When Mg2In2O5 (R3m, no. 160) (+3% uniaxial strain along [0001]) is calculated with r2SCAN meta-GGA, the lattice constant a is 3.428 Å, the lattice constant c is 34.88 Å, the density is 5.029 g/cm³, the mean distance to the nearest neighbour is 2.031 Å, the shortest distance from Mg to its first shell of neighbours is 1.989 Å and the longest distance from Mg to its first shell of neighbours is 2.060 Å. When L12 Ag3In (-0.5% uniaxial strain along [111]) is calculated with r2SCAN meta-GGA (remark: doubtful: the k-mesh, or the interpolation on it, may be too coarse), the lattice constant a is 4.188 Å, the density is 9.912 g/cm³, the mean distance to the nearest neighbour is 2.954 Å, the shortest distance from Ag to its first shell of neighbours is 2.954 Å, the longest distance from Ag to its first shell of neighbours is 2.969 Å and the mean transverse strain is 0.232 %. Measurements on unstrained Ag3In (Pm-3m) find a = 4.144 Å (diffraction). When Ba3ZnN2O (P4/mmm, no. 123) is calculated with r2SCAN meta-GGA, the lattice constant a is 4.107 Å, the lattice constant c is 9.166 Å, the density is 5.599 g/cm³ and the mean distance to the nearest neighbour is 2.283 Å. We ran r2SCAN meta-GGA on SnSiO4 (Cmmm, no. 65) (at 5 GPa) and found that its lattice constant a is 6.217 Å, its lattice constant b is 6.378 Å, its lattice constant c is 2.936 Å, its density is 6.014 g/cm³, its mean distance to the nearest neighbour is 1.823 Å and its shortest distance from O to its first shell of neighbours is 1.740 Å. When BaPdGe3 (I4mm, no. 107) (at 1 GPa) is calculated with r2SCAN meta-GGA, the lattice constant a is 4.569 Å, the lattice constant c is 10.31 Å, the density is 7.121 g/cm³, the mean distance to the nearest neighbour is 2.722 Å, the shortest distance from Ba to its first shell of neighbours is 3.408 Å and the longest distance from Ba to its first shell of neighbours is 3.648 Å. Experiment gives BaPdGe3 (I4mm) at ambient pressure a = 4.551 Å (single crystal, single-crystal X-ray diffraction). When SrZn3 (R-3m) is calculated with r2SCAN meta-GGA, the lattice constant a is 4.335 Å, the lattice constant c is 16.62 Å, the density is 5.225 g/cm³ and the mean distance to the nearest neighbour is 2.719 Å. We ran HSE06 hybrid DFT on BaZnTe2O7 (Ama2) (-3% biaxial strain in the (001) plane) and found that its lattice constant a is 5.384 Å, its lattice constant b is 15.06 Å, its lattice constant c is 7.400 Å, its density is 6.310 g/cm³, its mean distance to the nearest neighbour is 1.972 Å and its shortest distance from Ba to its first shell of neighbours is 2.759 Å. Experiment gives BaZnTe2O7 (Ama2) a = 5.55, b = 15.316, c = 7.31 Å (296 K, diffraction, on the paper's own axes). We ran r2SCAN meta-GGA on InAl3P3As (Pmm2) (at 4.5 GPa) and found that its lattice constant a is 3.916 Å, its lattice constant b is 3.916 Å, its lattice constant c is 11.08 Å, its density is 3.554 g/cm³, its mean distance to the nearest neighbour is 2.372 Å and its shortest distance from P to its first shell of neighbours is 2.341 Å. When YScAlN3 (P3m1, no. 156) (-2% uniaxial strain along [0001]) is calculated with DFT (PBEsol), the lattice constant a is 3.194 Å, the lattice constant c is 7.550 Å, the density is 5.052 g/cm³, the mean distance to the nearest neighbour is 2.203 Å, the shortest distance from N to its first shell of neighbours is 2.136 Å and the longest distance from N to its first shell of neighbours is 2.330 Å. When Cs2KCuF6 (Fm-3m) (-0.8% biaxial strain in the (111) plane) is calculated with HSE06 hybrid DFT, the lattice constant a is 9.001 Å, the density is 4.394 g/cm³, the mean distance to the nearest neighbour is 2.226 Å, the shortest distance from Cs to its first shell of neighbours is 3.185 Å, the longest distance from Cs to its first shell of neighbours is 3.236 Å and the strain normal to the (111) plane is 0.741 %. When unstrained Cs2KCuF6 (Fm-3m) is measured, a = 8.894 Å (diffraction). When MgZnSi2Sb3P (P1, no. 1) (+1.6% uniaxial strain along [001]) is calculated with HSE06 hybrid DFT, the lattice constant a is 5.975 Å, the lattice constant b is 6.079 Å, the lattice constant c is 7.228 Å, the density is 4.245 g/cm³, the mean distance to the nearest neighbour is 2.448 Å and the shortest distance from Si to its first shell of neighbours is 2.294 Å. We ran DFT (PBEsol) on CdIn2GeAs4 (I-42m, no. 121) and found that its lattice constant a is 6.019 Å, its lattice constant c is 11.73 Å, its density is 5.581 g/cm³, its mean distance to the nearest neighbour is 2.518 Å and its mean distance from As to its 4 nearest neighbours is 2.587 Å. We ran r2SCAN meta-GGA on ScZrRuIr (F-43m, no. 216) and found that its lattice constant a is 6.476 Å, its density is 10.50 g/cm³ and its mean distance to the nearest neighbour is 2.804 Å. When SrGaAlS4 (P4/nbm, no. 125) is calculated with r2SCAN meta-GGA, the lattice constant a is 7.485 Å, the lattice constant c is 5.947 Å, the density is 3.115 g/cm³ and the mean distance to the nearest neighbour is 2.390 Å. We ran r2SCAN meta-GGA on NbPt5 (P2/m) and found that its lattice constant a is 3.940 Å, its lattice constant b is 4.007 Å, its lattice constant c is 6.233 Å, its density is 19.00 g/cm³, its mean distance to the nearest neighbour is 2.742 Å and its mean distance from Nb to its 12 nearest neighbours is 2.775 Å. When Mg2SiO4 (magnesium orthosilicate) (Fd-3m, no. 227) is calculated with r2SCAN meta-GGA, the lattice constant a is 8.062 Å, the density is 3.567 g/cm³, the mean distance to the nearest neighbour is 1.778 Å, the shortest distance from Mg to its first shell of neighbours is 2.063 Å and the longest distance from Mg to its first shell of neighbours is 2.063 Å. When it is measured, a = 8.063 Å (diffraction) and the density is 3.548 g/cm³ (γ-spinel). We ran r2SCAN meta-GGA on V2Ni2PtPd (Pmm2, no. 25) (-1.5% biaxial strain in the (100) plane) and found that its lattice constant a is 2.707 Å, its lattice constant b is 3.533 Å, its lattice constant c is 7.880 Å, its density is 11.47 g/cm³, its mean distance to the nearest neighbour is 2.545 Å and its shortest distance from Pd to its first shell of neighbours is 2.563 Å. We ran r2SCAN meta-GGA on Mg2LiInSe4 (Cm) and found that its lattice constant a is 15.46 Å, its lattice constant b is 4.212 Å, its lattice constant c is 7.325 Å, its density is 3.837 g/cm³, its mean distance to the nearest neighbour is 2.548 Å and its β of the conventional cell is 118.0 °. When ZnTe (zinc telluride) (F-43m, no. 216) (at 4 GPa) is calculated with r2SCAN meta-GGA, the lattice constant a is 5.975 Å, the density is 6.008 g/cm³, the mean distance to the nearest neighbour is 2.587 Å, the shortest distance from Zn to its first shell of neighbours is 2.587 Å, the longest distance from Zn to its first shell of neighbours is 2.587 Å and the change in volume is -6.645 %. When ZnTe (F-43m) at ambient pressure is measured, the density is 5.72 g/cm³. When ZnTe (zincblende, F-43m) at ambient pressure is measured, a = 6.09 Å (300 K). When chalcopyrite AgGaS2 (I-42d) is calculated with r2SCAN meta-GGA, the lattice constant a is 5.756 Å, the lattice constant c is 10.39 Å, the density is 4.663 g/cm³, the mean distance to the nearest neighbour is 2.354 Å and the mean distance from Ga to its 4 nearest neighbours is 2.287 Å. When it is measured, a = 5.755 Å and the density is 4.58 g/cm³. When HfZrSn2S8 (I-4m2, no. 119) is calculated with r2SCAN meta-GGA, the lattice constant a is 8.393 Å, the lattice constant c is 8.078 Å, the density is 4.457 g/cm³ and the mean distance to the nearest neighbour is 2.431 Å. We ran r2SCAN+rVV10 on SnBr2 (tin(II) bromide) (C2/m, no. 12) (-0.75% uniaxial strain along [100]) and found that its lattice constant a is 13.05 Å, its lattice constant b is 4.266 Å, its lattice constant c is 10.07 Å, its density is 4.950 g/cm³, its mean distance to the nearest neighbour is 2.887 Å and its shortest distance from Sn to its first shell of neighbours is 2.801 Å. Experiment gives unstrained SnBr2 (Pnma) a density of 4.92 g/cm³. When AlBP2 (R3m, no. 160) is calculated with r2SCAN meta-GGA, the lattice constant a is 3.526 Å, the lattice constant c is 17.83 Å, the density is 2.589 g/cm³, the mean distance to the nearest neighbour is 2.083 Å, the shortest distance from B to its first shell of neighbours is 1.972 Å and the longest distance from B to its first shell of neighbours is 2.127 Å. We ran r2SCAN meta-GGA on LaInOSe2 (Aem2, no. 39) and found that its lattice constant a is 13.41 Å, its lattice constant b is 5.832 Å, its lattice constant c is 5.928 Å, its density is 6.126 g/cm³ and its mean distance to the nearest neighbour is 2.490 Å.